First-principles data

cubic diamond (C), sheared by +1.12% between the [001] and [110] axes; HSE06 (remark: without LO-TO splitting); top zone-centre optical mode 1386 1/cm; vs experiment: unstrained C (diamond, Fd-3m): highest zone-centre phonon = 1332 cm⁻¹ (single crystal, Raman)
Al5 Pt1 Ru4 (No. 123); MACE-MPA-0 (machine-learned potential) (remark: without LO-TO splitting); top zone-centre optical mode 351 1/cm
I6 K2 Li1 Y1 (No. 225); WC (remark: without LO-TO splitting); top zone-centre optical mode 247 1/cm
Co1 Fe2 Ir6 (No. 162), +4.5% isotropic strain within the (0001) plane; PET-OMat-S (machine-learned potential) (remark: without LO-TO splitting); top zone-centre optical mode 274 1/cm
Li2WOF5 (Cm); r²SCAN (remark: without LO-TO splitting); top zone-centre optical mode 976 1/cm
Mg1 S4 W1 (No. 13), -3% isotropic strain within the (100) plane; PET-MAD-S 1.6 (machine-learned potential) (remark: without LO-TO splitting); top zone-centre optical mode 473 1/cm
Ga2 Nb1 Rh3 (No. 123), using the VRh₃Ga₂ cell parameters; PBEsol (remark: without LO-TO splitting); top zone-centre optical mode 266 1/cm
Ag1 Ba1 In1 Zn1 (No. 160); PBEsol (remark: without LO-TO splitting); top zone-centre optical mode 165 1/cm
As1 Bi1 Lu2 O8 (No. 5); r²SCAN (remark: without LO-TO splitting); top zone-centre optical mode 781 1/cm
Cr1 Pt4 V1 (No. 47), -3% [010] uniaxial strain; PBEsol (remark: without LO-TO splitting); top zone-centre optical mode 263 1/cm
Cd5 S2 Sn1 Te4 (No. 8); r²SCAN (remark: without LO-TO splitting); top zone-centre optical mode 199 1/cm
Mo2 Nb1 Si4 Ti1 (No. 6); PBEsol (remark: without LO-TO splitting); top zone-centre optical mode 455 1/cm
Cr2 Mo1 N4 V1 (No. 156); MACE-MPA-0 (machine-learned potential) (remark: without LO-TO splitting); top zone-centre optical mode 540 1/cm
wurtzite InSb (No. 186), -4.5% isotropic strain within the (0001) plane; r²SCAN (remark: without LO-TO splitting); top zone-centre optical mode 191 1/cm; vs experiment: unstrained InSb (zincblende, F-43m): highest zone-centre phonon = 179.6 cm⁻¹ (300 K, polarized micro-Raman)
La1 S2 Tl1 (No. 166); PBEsol (remark: without LO-TO splitting); top zone-centre optical mode 238 1/cm
Al2 Li1 Lu3 (No. 123); r²SCAN (remark: without LO-TO splitting); top zone-centre optical mode 320 1/cm